Calculated properties

monoclinic MgCdZn2Te4 [Cm]; PBE+D3(BJ); directional harmonic mean hole mass ⟨1/mh*⟩⁻¹: 0.229 m_0
Ca2SbCl [P3m1]; HSE06@PBE; computed direct gap Eg,dir: 1.914 eV
cubic CsAu [Pm-3m], -0.75% [111] uniaxial strain; DFT (r2SCAN); electron effective mass m*: 0.22 m_0
trigonal WTiSeTe3 [P3m1], under 3 GPa pressure; rev-vdW-DF2 (remark: without LO-TO splitting); highest Γ-point phonon frequency: 312 cm⁻¹
Y6InAlN8 [C2/m]; DFT-PBEsol; computed direct gap Eg,dir: 0.830 eV
orthorhombic ordered Mo5Ge1.5Si1.5 [Fmm2], -3.6% uniaxial deformation along [100], cell otherwise fixed; SCAN; electronic DOS in a window of about ±0.4 eV centered on the Fermi energy: 0.538 states/eV per atom
Pb3Cd3S2Se4 [P4mm]; HSEsol; computed direct gap Eg,dir: 1.185 eV
tetragonal In2S2Te [I4/mmm]; AM05+SOC; electronic DOS in a window of about ±0.2 eV centered on the Fermi energy: 0.758 states/eV per atom
rhombohedral GaBP2 [R3m], ε_biax = +1% in the (0001) plane; DFT-PBE; cell parameter a: 3.581 Å; c-axis length: 17.68 Å; crystallographic density Dx: 3.616 g/cm3; mean NN distance: 2.091 Å; minimum distance from Ga to its nearest neighbors: 2.278 Å; longest Ga–neighbour distance in the first coordination sphere: 2.361 Å
tetragonal YInN2 [P4/nmm], (001) in-plane biaxial strain of +1.5%, no out-of-plane cell relaxation; DFT-PBE; mean NN distance: 2.304 Å; minimum distance from N to its nearest neighbors: 2.241 Å; longest N–neighbour distance in the first coordination sphere: 2.473 Å
trigonal GeBi2Sb2Se7 [P3m1]; DFT (r2SCAN); computed direct gap Eg,dir: 0.293 eV
rhombohedral Ti3Pb2S2 [R-3m]; SCAN; electronic DOS in a window of about ±0.2 eV centered on the Fermi energy: 0.762 states/eV per atom
rhombohedral LiGaSe2 [R3m]; DFT-PBEsol; crystallographic density Dx: 4.253 g/cm3; mean NN distance: 2.373 Å; cell parameter a: 3.985 Å; c-axis length: 19.98 Å; mean distance between the selenium site and the 4 closest atoms: 2.466 Å [experiment: LiGaSe2 (Pna21): density 4.24 g/cm³ (single crystal, calculated from X-ray cell)]
orthorhombic AgGaSeTe [Fmmm], in the InGaSeTe lattice; DFT-PBE (remark: doubtful); electronic DOS in a window of about ±0.2 eV centered on the Fermi energy: 0.030 states/eV per atom
trigonal TaMoN2 [P3m1]; DFT-PBEsol; electronic DOS in a window of about ±0.2 eV centered on the Fermi energy: 0.320 states/eV per atom
tetragonal CsRbClI [P4mm], (001) in-plane biaxial strain of -3.6%, no out-of-plane cell relaxation; optB88-vdW; E_strain: 16.74 meV/atom; mean in-plane normal stress in the tension-positive convention: -1.738 GPa
cubic Li2PdAl [F-43m]; vdW-DF2; average volume per atom: 15 A^3/atom [experiment: volume 13.72 Å³/atom (diffraction)]
cubic NiHfF6 [Fm-3m]; B3LYP; largest on-site spin moment: 1.808 Bohr magnetons
orthorhombic In2GaN3 [Imm2]; PET-MAD-S 1.6 (machine-learned potential); bulk elastic modulus: 151 GPa
CuAu-ordered Ga0.5Al0.5N, -3% [001] uniaxial strain; DFT-PBEsol; average transverse strain: 1.098 %
cubic Eu6Pt13Al4 [Im-3m]; PBE+U; average volume per atom: 20 A^3/atom
orthorhombic Ta2W [Fmmm], -0.75% [100] uniaxial strain; EAM (force field); average volume per atom: 17 A^3/atom
TiCu [P3m1]; DFT-PBEsol; enthalpy of formation: 0.1 eV atom⁻¹ [experiment: TiCu (P4/nmm): formation enthalpy -19.2 kJ/mol (powder, high-temperature calorimetry)]
cubic SiIn [Fm-3m]; DFT (r2SCAN) (remark: doubtful: it includes the strain energy of another functional's geometry); relative energy E_rel (reference: I-4m2 structure): -13.90 meV/atom